Simulation summary

Compound & Space group & Case & Method & Calculated smallest direct gap [eV] & lab value \\
\hline
SrCaHf₂O₆ & Fm3̄m, no. 225 & - & SCAN & 4.262 & - \\
2H-AgGaO₂ & - & -3.6% biaxial strain in the (0001) plane, other dimensions held & HSE06@PBE & 3.370 & unstrained AgGaO2 (Pna21): band gap 2.19 eV (powder) \\
YNbO4 & P2/c & +1% biaxial strain in the (010) plane & GGA-PBEsol & 3.709 & unstrained YNbO4 (monoclinic fergusonite, C2/c): band gap 4.56 eV (powder, 300 K, diffuse reflectance) \\
Hg₃Zn₃S₅Se & P3m1, no. 156 & +2% biaxial strain in the (0001) plane, other dimensions held & HSE & 0.644 & - \\